Simulation summary

LiCo₂Ge in Fm-3m was studied in DFT (PBEsol) (remark: without LO-TO splitting), where its highest phonon wavenumber at q = 0 (without LO–TO splitting) equals 511 cm^-1.

InAl₃SbAs₃ in P3m1 (+3% biaxial strain in the (10-10) plane, other dimensions held) was studied in PET-OMat-S (machine-learned potential) (remark: without LO-TO splitting), where its highest phonon wavenumber at q = 0 (without LO–TO splitting) equals 327 cm^-1.

ordered ZnS₀.₅Te₀.₅ in P3m1 (+2% uniaxial strain along [11-20]) was studied in MACE-MPA-0 (machine-learned potential) (remark: without LO-TO splitting), where its highest phonon wavenumber at q = 0 (without LO–TO splitting) equals 285 cm^-1.

Within DFT (PBEsol), Mg₆GeO₈ in Fm-3m (remark: without LO-TO splitting) is found to have a highest phonon wavenumber at q = 0 (without LO–TO splitting) of 602 cm^-1.

Ru₂CoAl₃ in P4/mmm was studied in PET-OMat-S (machine-learned potential) (remark: without LO-TO splitting), where its highest phonon wavenumber at q = 0 (without LO–TO splitting) equals 361 cm^-1.

Within HSE06+D3, CuC2N3 in Cmcm (+2% biaxial strain in the (010) plane) (remark: without LO-TO splitting) is found to have a highest phonon wavenumber at q = 0 (without LO–TO splitting) of 2496 cm^-1. As measured, unstrained CuC2N3 (Cmcm) has a highest zone-centre phonon of 2294 cm⁻¹ (powder, Raman and infrared spectroscopy).

Within hybrid DFT (HSE06), TaNi in P2₁/m (remark: without LO-TO splitting) is found to have a highest phonon wavenumber at q = 0 (without LO–TO splitting) of 238 cm^-1.

Na₄HCl₂Br in P2/m was studied in DFT (r2SCAN) (remark: without LO-TO splitting), where its highest phonon wavenumber at q = 0 (without LO–TO splitting) equals 534 cm^-1.

Within DFT (r2SCAN), Mn₂Fe₂HfZrSi₄ in C222 (remark: without LO-TO splitting) is found to have a highest phonon wavenumber at q = 0 (without LO–TO splitting) of 514 cm^-1.

Within DFT (r2SCAN), A15 V3Ge in Pm-3n (-1.5% uniaxial strain along [001], other dimensions held) (remark: without LO-TO splitting) is found to have a highest phonon wavenumber at q = 0 (without LO–TO splitting) of 297 cm^-1.

Within DFT (r2SCAN), barium nickelate in P6₃mc (+1.5% uniaxial strain along [11-20]) (remark: doubtful; without LO-TO splitting) is found to have a highest phonon wavenumber at q = 0 (without LO–TO splitting) of 646 cm^-1.

CuSi in Immm was studied in hybrid DFT (HSE06) (remark: without LO-TO splitting), where its highest phonon wavenumber at q = 0 (without LO–TO splitting) equals 427 cm^-1.